Computed values

Task: estimate the r²SCAN result for Zr₅S₈ (C2/m, monoclinic).
Answer: volume 21.7 Å³/atom

Q: What does r²SCAN give for BaCdP4O12 (P21/c)?
A: The volume is 14.0 Å³/atom.
As measured, BaCdP4O12 (P21/c) has a volume of 13.77 Å³/atom (diffraction).

Q: What does r2SCAN+rVV10 give for K₃Ag₂CeBr₉ (P-3m1, trigonal)?
A: The volume is 34.1 Å³/atom.

Q: What does r2SCAN+U give for BaMg30CoO32 (P4/mmm)?
A: The volume is 9.8 Å³/atom.